| Crystal | Space group | System | Theory | Remark | Highest zone-center phonon frequency [cm-1] | experiment |
|---|---|---|---|---|---|---|
| CoMg₂Sn | P6₃/mmc | - | HSE12s | without LO-TO splitting | 298 | - |
| lanthanum nickel carbide (LaNiC₂) | Amm2 | - | PET-OMAD-S (machine-learned potential) | without LO-TO splitting | 1378 | - |
| Mo₂NbW | P4/mmm | - | HSE06 | without LO-TO splitting | 280 | - |
| AlCr₂Mn₃ | P4/mmm | - | MACE-MPA-0 (machine-learned potential) | without LO-TO splitting | 271 | - |
| PRhSr | P6̄m2 | - | AM05 | without LO-TO splitting | 318 | - |
| wurtzite InSb | P63mc | +4.5% shear strain between [0001] and [1-100] | SevenNet-0 (machine-learned potential) | without LO-TO splitting | 154 | unstrained InSb (zinc blende, F-43m): highest zone-centre phonon 180 cm⁻¹ (Raman spectroscopy) |
| BaB2SnO6 | R-3 | - | PBEsol | without LO-TO splitting | 1222 | - |
| Ba₂BiO₆Sc | Fm3̄m | - | PBEsol | without LO-TO splitting | 709 | - |
| Cu₃Rh | P6̄m2 | - | HSE06 | without LO-TO splitting | 244 | - |
| titanium disulfide (TiS₂) | P4₂/mnm | under 6 GPa pressure | PET-MAD-S 1.6 (machine-learned potential) | without LO-TO splitting | 438 | - |
| barium triselenide (BaSe₃) | C2/m | - | PET-OMat-S (machine-learned potential) | without LO-TO splitting | 167 | - |
| Pd₂Ta₅ | I4/mmm | (001) in-plane biaxial strain of +2.4%, no out-of-plane cell relaxation | EAM (force field) | without LO-TO splitting | 140 | - |